Computed values

## thulium nickel arsenide (Tm2Ni12As7) (space group P-6)
PBE results
V/N: 13.7 Å^3/atom

## hexagonal Li3Sb (space group P63/mmc)
PBE results
V/N: 19.8 Å^3/atom
expt.: volume 19.88 Å³/atom (diffraction)